rock-salt TaC, (110) plane strained biaxially by +0.8%
functional: DFT-PBEsol
electronic DOS in a window of about ±0.2 eV centered on the Fermi energy: 0.314 states/eV per atom
average v$_{F}$: 9.470 10⁵ m/s
free-carrier plasma energy averaged over all directions: 8.215 eV
bulk resistivity × MFP, directional mean: 7.041 10⁻¹⁶ Ω m²
E$_{strained}$ − E$_{unstrained}$: 2.858 meV/atom
average of the two in-plane principal stresses (tension taken as positive): 5.266 GPa
expt.: unstrained TaC (Fm-3m): plasma energy 7.9 eV (fit to optical phase data)